At the MACE-MPA-0 (machine-learned potential) level, Cd<sub>2</sub>STe (P3m1) shows an average volume per atom of 31 Å³/atom. At the PET-MAD-S 1.6 (machine-learned potential) level, Ga<sub>3</sub>AlP<sub>4</sub> (P3m1) shows an average volume per atom of 20 Å³/atom. At the GFN1-xTB (tight binding) level, GaAlP<sub>2</sub> (P-4m2) shows an average volume per atom of 22 Å³/atom. At the PBE level, B20 RuSi shows an average volume per atom of 13 Å³/atom. At the PET-MAD-S 1.6 (machine-learned potential) level, hexagonal La<sub>2</sub>O<sub>3</sub> ((0001) plane strained biaxially by -2%) shows an average volume per atom of 16 Å³/atom. Measurements on unstrained La2O3 (Ia-3) find a volume of 18.62 Å³/atom (diffraction). At the r2SCAN level, InGeSbTe<sub>4</sub> (I-4m2) (external pressure of 6 GPa) shows an average volume per atom of 28 Å³/atom. At the PET-OMAD-S (machine-learned potential) level, Y<sub>3</sub>Si<sub>6</sub>N<sub>11</sub> (P4bm) shows an average volume per atom of 12 Å³/atom. At the PBE level, PdRu (P4/mmm) shows an average volume per atom of 14 Å³/atom.